DFT results

GaAlAsSb [P3m1] (at 2 GPa) was studied in MS2, where its calculated electronic band gap equals 0.8 eV.
Experiment gives VPt2 (Immm) a formation enthalpy of -0.3856 eV/atom (direct synthesis calorimetry at 1473 K). VPt2 intermetallic [Cmcm] was studied in MACE-MPA-0 (machine-learned potential), where its heat of formation equals -0.5 eV/atom.
CsK3Au2Bi2 [Pm] was studied in PBEsol, where its atomic volume equals 36 Å3/atom.
Within PBEsol, ZrTi3 intermetallic [Pm-3m] is found to have an atomic volume of 18 Å3/atom.